YGeTaO6 in P312 by DD-r²SCANH → calculated direct band gap 6.090 eV, median energy of optical excitations 11.82 eV
BaRuSbO6 in P312, #149 by AM05 → net spin moment 0.32 μ_B/atom
NbRuIrCu in Pmmm, #47, -1.2% biaxial strain in the (001) plane by revTPSS → volume 14.0 A^3/atom
In8Pb2AsP3 in Pm by r2SCAN meta-GGA → average Pb-site bond length (6 nearest neighbors) 3.239 angstrom
BaPtHgGa2 in I-4m2, #119 by r2SCAN meta-GGA → volume 23.3 A^3/atom
Fe5Si7 in I4mm, #107 by r2SCAN meta-GGA → near-Fermi-level density of states (DOS, window half-width ≈ 0.4 eV) 0.523 states/eV per atom, spin polarization P close to the Fermi level -57.84 %, highest spin magnetic moment among all atomic sites 1.426 μ_B
Na3Ag3Sb2 in R-3m, #166 by MACE-MPA-0 (machine-learned potential) → volume 26.8 A^3/atom
Pt3Ni5 in I-4m2 by EAM (force field) → volume 12.0 A^3/atom
ZrMoSn2S8 in C2/m, #12 by GGA-PBEsol → near-Fermi-level density of states (DOS, window half-width ≈ 0.4 eV) 0.456 states/eV per atom
K2SeCl4I2 in I4/mmm, #139 by HSE06 hybrid DFT → calculated band-gap energy 2.05 eV
Ni2GeSi in Pmc21 by LAK (remark: doubtful: it includes the strain energy of another functional's geometry) → heat of formation -0.21 eV atom⁻¹
full-Heusler MnCo2Ge, +1.6% biaxial strain in the (001) plane, other dimensions held by r2SCAN meta-GGA → net spin moment 1.26 μ_B/atom; vs experimental value: unstrained MnCo2Ge (Fm-3m): saturation moment per atom = 1.278 μB (saturation magnetisation)
monoclinic Pt3Si, -0.75% biaxial strain in the (001) plane by HSEsol → near-Fermi-level density of states (DOS, window half-width ≈ 0.2 eV) 0.139 states/eV per atom
GeSiC in Ima2, #46 by HSE06 hybrid DFT → volume 13.5 A^3/atom
C5H4O3 in P21/c by HSE06+D3 (remark: doubtful) → me* 3.84 mₑ
Ta4AuC2Sb in P-6m2, #187 by GGA-PBEsol → calculated band-gap energy 0.00 eV
La3PbB in Pm-3m, #221 by GGA-PBEsol → near-Fermi-level density of states (DOS, window half-width ≈ 0.2 eV) 0.579 states/eV per atom
ZrTiIr4Cu2 in P4/mmm by vdW-DF2 → near-Fermi-level density of states (DOS, window half-width ≈ 0.4 eV) 0.741 states/eV per atom
CdCoAl4O8 in F-43m, #216 by PBEsol+DMFT → highest long-lived on-site d-electron moment in the paramagnetic (PM) phase 2.879 μ_B, maximum short-time (τ = 0) d-shell moment 2.900 μ_B
BiTeF in P3m1 by rev-vdW-DF2 → absorption index k at 193 nm 1.594
Zr2Nb2Ta4SiGe3 in I4mm, #107, +1.6% uniaxial strain along [001] by GGA-PBEsol → volume 17.6 A^3/atom
CeAg3Sb2 in P-3m1, #164 by PBEsol+SOC → net spin moment 0.15 μ_B/atom
Hg4ZnSe4Te in Imm2 by SevenNet-l3i5 (machine-learned potential) → softest optical mode frequency at q = 0 (negative if unstable) 20.54 cm-1
CuNi5Sb2 in I4/mmm, #139 by r²SCAN+rVV10 (remark: doubtful: it includes the strain energy of another functional's geometry) → heat of formation -0.07 eV atom⁻¹